DFT results

Crystal; Symmetry; System; Method; Average volume per atom [Å³ per atom]; observed
Mn₇Fe₂O₁₀; P2, #3; -; r2SCAN+U; 14; -
MnFeVO₅; C2/c, #15; -; r2SCAN meta-GGA; 12; -
SiO₂ (silicon dioxide); P6₃/mmc, #194; -; DFT (PBE); 21; SiO2 (P3221): volume = 12.54 Å³/atom (diffraction)
SrGaPbH; P3m1, #156; -; HSE06 hybrid DFT; 23; -
Ca2Rh3Si; P63/mmc; -; r2SCAN meta-GGA; 17; -
SbSCl; Pnma; -; r2SCAN+rVV10; 25; -
Ni₅O₆; P4/mmm, #123; -; r2SCAN+U; 10; -
Cs₂Co₂O₅; C2/m, #12; -; r2SCAN+U; 17; -
RbClO₃ (rubidium chlorate); R3m, #160; -; rev-vdW-DF2; 17; volume = 17.51 Å³/atom (diffraction)
TmScTeS₂; C2/m, #12; -; r2SCAN meta-GGA; 27; -
TaN (tantalum mononitride); C2/m, #12; non-spin-polarized; r2SCAN meta-GGA; 12; TaN (P6/mmm): volume = 11.28 Å³/atom (diffraction)
SrTaSbO₆; P312, #149; -; r2SCAN meta-GGA; 15; -
Cu3NiS4; I-42m; -; r2SCAN meta-GGA; 17; -
tetragonal bismuthyl iodide; P4/nmm, #129; -; HSE06+D3; 23; volume = 24.16 Å³/atom (diffraction)
ordered CdI₀.₅Cl₀.₅; P3m1, #156; -; r2SCAN+rVV10; 32; -
Na₃AsF₆; C2/m, #12; -; r2SCAN meta-GGA; 14; -